At the PW91 level, KLiTa₂O₆ in R3, #146 shows a theoretical widest DOS gap near the Fermi level EF of 2.901 eV and a theoretical E_gap (HOMO-LUMO) of 2.901 eV.
At the LDA level, a neutral Sn-on-Ge antisite in GeSn3O8 in P2/m (48-atom cell) shows a theoretical widest DOS gap near the Fermi level EF of 0.788 eV and a theoretical E_gap (HOMO-LUMO) of 0.788 eV.
According to LAK, an Oᵢ⁰ center in BaB₆ in R3̄m, #166 (28-atom simulation cell, +3% equibiaxial strain parallel to (111)) has a theoretical widest DOS gap near the Fermi level EF of 0.226 eV and a theoretical E_gap (HOMO-LUMO) of 0.226 eV.
At the HSE06@PBE level, a neutral B-on-Al antisite (site 1 of 3) in AlBP2 in P3m1 (48-atom cell) shows a theoretical widest DOS gap near the Fermi level EF of 1.361 eV and a theoretical E_gap (HOMO-LUMO) of 1.361 eV.
At the LDA level, a Cuᵢ⁰ center in Cu₂InGaO₄ in P2/m, #10 (supercell of 32 atoms) shows a theoretical widest DOS gap near the Fermi level EF of 0.380 eV and a theoretical E_gap (HOMO-LUMO) of 0.000 eV.
According to PBE, substitutional Ce on the Ge site (site 3 of 5) in SiGe<sub>5</sub>N<sub>8</sub> in Pm (x_Ce = 10%) has a theoretical widest DOS gap near the Fermi level EF of 1.366 eV and a theoretical E_gap (HOMO-LUMO) of 1.366 eV.
At the PBE level, a B_Si center (site 1 of 5) in SnSi₅C₆ in P3m1, #156 (on 1 of 15 sublattice sites) shows a theoretical widest DOS gap near the Fermi level EF of 1.302 eV and a theoretical E_gap (HOMO-LUMO) of 0.000 eV.
According to HSE06@PBE, a neutral O vacancy in rutile SnO2 in P42/mnm (24-atom cell) has a theoretical widest DOS gap near the Fermi level EF of 1.779 eV and a theoretical E_gap (HOMO-LUMO) of 1.779 eV. Measurements on undoped SnO2 (rutile, P42/mnm) find a band gap of 3.8 eV (powder, UV-vis-NIR diffuse reflectance).
According to HSE06@PBE, a Va_O⁰ center (site 1 of 5) in SiO₂ in C2, #5 (supercell of 24 atoms) has a theoretical widest DOS gap near the Fermi level EF of 6.165 eV and a theoretical E_gap (HOMO-LUMO) of 6.165 eV. In experiments on undoped SiO2 (amorphous, fused silica), the band gap is 8.9 eV.
At the WC level, an Al_Si center in SnGeSi₂O₈ in Immm, #71 (16.7% Al doping) shows a theoretical widest DOS gap near the Fermi level EF of 2.332 eV and a theoretical E_gap (HOMO-LUMO) of 0.000 eV.
At the LDA level, MoSeTe in Cm, #8 shows a theoretical widest DOS gap near the Fermi level EF of 0.619 eV and a theoretical E_gap (HOMO-LUMO) of 0.619 eV.
At the LDA level, a neutral N vacancy in Zr3N4 in I41/amd (28-atom cell) shows a theoretical widest DOS gap near the Fermi level EF of 0.567 eV and a theoretical E_gap (HOMO-LUMO) of 0.000 eV. Experimentally, undoped Zr3N4 (phase not stated) has a band gap of 2.2 eV (approximate value).